Calculations on Re7CoN2 in No. 187 with DFT (r2SCAN) yield a largest atomic moment of 1.78 μB, a magnetisation of 0.00 T, a size of the spin polarisation at Fermi level of 0.0 % and a lead of parallel spins over the best other order of -101 meV per magnetic atom.
When KBi2CuS4 (Cmc21) is measured, the volume is 24.71 Å³/atom (diffraction). With r²SCAN+rVV10, we obtain for KBi2CuS4 in No. 36 a volume of 24.2 Å³/atom.
Calculations on Mg2CdMnTe4 in Pnma with r²SCAN+rVV10 yield a density of 4.50 g/cm³ and a cohesive energy of 3.05 eV/atom.
Calculations on SrRhPdHg in No. 160 with DFT (r2SCAN) yield a bulk modulus of 95 GPa.